How well do first-principles methods describe boron subarsenide (B6As)?

### Lattice constant c
| source | value | notes |
|---|---|---|
| DFT (PBE) | 11.92 Å | calculated |
| DFT (r2SCAN) | 11.9 Å | calculated |
| DFT (PBEsol) | 11.85 Å | calculated |
| measured | 11.93 Å | rhombohedral |
| measured | 11.892 Å | hexagonal |

### Thermal expansion at 300 K
| source | value | notes |
|---|---|---|
| DFT (r2SCAN) | 3.2 10⁻⁶/K | calculated |
| r2SCAN+rVV10 | 3.2 10⁻⁶/K | calculated |
| r2SCAN+rVV10, quasi-harmonic to first order | 3.2 10⁻⁶/K | calculated |
| r2SCAN, quasi-harmonic to first order | 3.2 10⁻⁶/K | calculated |
| measured | 5.1 10⁻⁶/K | 298 to 1280 K, synchrotron X-ray powder diffraction |

### Lattice constant a
| source | value | notes |
|---|---|---|
| DFT (PBEsol) | 6.131 Å | calculated |
| DFT (PBE) | 6.154 Å | calculated |
| DFT (r2SCAN) | 6.136 Å | calculated |
| measured | 6.16 Å | rhombohedral |